- ordered InGaS₀.₅Te₂.₅ (Cm, No. 8), (010) face, film thickness 4.2 Å: HISS (remark: doubtful: it includes the strain energy of another functional's geometry) surface formation energy 0.19 J/m2
- Mn₅FeC₂ (Pmn2₁, No. 31): r²SCAN electronic density of states near the Fermi level (within about 0.4 eV) 1.105 states/eV per atom
- Ba2SiTe4 (Ama2): DD-r2SCANH calculated E_gap 2.39 eV
- titanium trisulfide (Cmcm, No. 63): HISS calculated direct band gap 1.356 eV, directionally averaged hole effective mass (harmonic mean) 0.588 m_0 [measured: TiS3 (P21/m): band gap = 1.3 eV, hole mass = 0.95 m_e (along b, nano-ARPES)]
- hexagonal delafossite ScCuO₂, chromium atom occupying a scandium lattice site (CrSc), 25% Cr-doped: GGA-PBEsol calculated largest energy gap near the Fermi level 1.281 eV, calculated energy gap between occupied and unoccupied states 1.281 eV [measured: undoped ScCuO2 (phase not stated): optical gap = 3.3 eV]
- Pd₄AuCu₃ (P4/mmm, No. 123), nickel atom occupying a copper lattice site (NiCu) (site 2 of 3), sublattice concentration 1/12: r²SCAN electronic density of states near the Fermi level (within about 0.4 eV) 0.761 states/eV per atom, spin polarization near the Fermi level -12.52 %, total spin magnetic moment of the cell 1.779 μ_B, maximum spin magnetic moment on a single atom 1.098 μ_B
- Bi4Sb2SeTe8 (Cm), sheet, 1 layer: rev-vdW-DF2 (remark: doubtful) electron affinity χ 4.69 eV
- rocksalt hafnium carbide (Fm3̄m, No. 225), aluminum atom occupying a hafnium lattice site (AlHf), sublattice concentration 1/16: HSE electronic density of states near the Fermi level (within about 0.4 eV) 0.143 states/eV per atom
- ordered CaMg₁.₅Zn₀.₅ (R3̄m, No. 166), indium atom occupying a zinc lattice site (InZn), sublattice concentration 1/4: r²SCAN lattice parameter a 6.069 Å, unit-cell edge length c 14.80 Å, avg. dopant–NN distance (6 neighbors) 3.095 Å, ΔV/V (per-atom volumes) 1.309 %
- carbon (R3̄m, No. 166), phosphorus on a lattice site (PC) (site 1 of 2), sublattice concentration 1/64: optB88-vdW (remark: doubtful: it includes the strain energy of another functional's geometry) energy of substitution 3.48 eV
- LuBiO₄ (C2/c, No. 15), (010) face, film thickness 10.9 Å: r²SCAN electron affinity χ 6.16 eV
- BaAg₂ (Cmmm, No. 65), lithium atom occupying a silver lattice site (LiAg), sublattice concentration 1/16: GGA-PBEsol (remark: doubtful) electronic density of states near the Fermi level (within about 0.4 eV) 0.424 states/eV per atom
- Sr2NiH5 (I4mm), (100) surface, 7.8 Å film: optB88-vdW E_vac − E_F 1.93 eV
- V5GaAl2 (I4/mmm), (100) surface, 7.3 Å film: r²SCAN surface formation energy 2.13 J/m2
- ordered Zr₀.₅Ti₀.₅O₂ (P2/c, No. 13), yttrium atom occupying a zirconium lattice site (YZr), sublattice concentration 1/4: HSEsol calculated largest energy gap near the Fermi level 4.128 eV, calculated energy gap between occupied and unoccupied states 0.000 eV, total spin magnetic moment of the cell 0.998 μ_B, maximum spin magnetic moment on a single atom 0.131 μ_B [measured: undoped Zr0.5Ti0.5O2 (alloy, Pbcn): band gap = 3.65 eV (diffuse reflectance at room temperature)]
- La2GaTe (Cmcm), Al substituting for Ga, 1 in 8: HSE energy of substitution 0.42 eV
- La₂Pd₃AlSi₄ (P4̄m2, No. 115), neutral silicon vacancy defect (VSi) (site 1 of 3), 40 atoms per supercell: r²SCAN avg. 1NN radial relaxation around the defect (+ outward, − inward) -0.011 Å, largest host-atom relaxation distance 0.057 Å
- 6H-perovskite Ba₃CaRu₂O₉, neutral calcium interstitial (Caᵢ), 30 atoms per supercell: r²SCAN (remark: not the ground state; doubtful: a missing or small moment may come from starting with too little spin, or none) total spin magnetic moment of the cell 6 μ_B, maximum spin magnetic moment on a single atom 1.226 μ_B
- Ba₃NiO₄ (R3̄c, No. 167), germanium atom occupying a nickel lattice site (GeNi), sublattice concentration 1/4: HSE energy of substitution -0.61 eV
- trinickel tetrasulfide (I4₁/amd, No. 141), chromium atom occupying a nickel lattice site (CrNi) (4-fold site), sublattice concentration 1/12: r²SCAN lattice parameter a 6.643 Å, unit-cell edge length c 9.426 Å, avg. dopant–NN distance (4 neighbors) 2.131 Å, ΔV/V (per-atom volumes) 0.591 %
- NbWMn₄ (F4̄3m, No. 216), neutral nitrogen interstitial defect (Nᵢ), 24-atom supercell, referenced to the pure elements: PET-OMat-S (machine-learned potential) defect formation energy 0.23 eV
- Ta₆Nb₂CN₃ (P2/m, No. 10), neutral tantalum vacancy defect (VTa) (site 1 of 3), 24-atom supercell, referenced to the pure elements: OFR2 (remark: doubtful: it includes the strain energy of another functional's geometry) defect formation energy 4.08 eV
- chalcopyrite magnesium silicon arsenide, gallium atom occupying a magnesium lattice site (GaMg), sublattice concentration 1/16: r²SCAN (remark: doubtful) energy of substitution 1.82 eV
- Ba2Ca2SbBiS (I4mm): r²SCAN formation energy per atom -1.59 eV atom⁻¹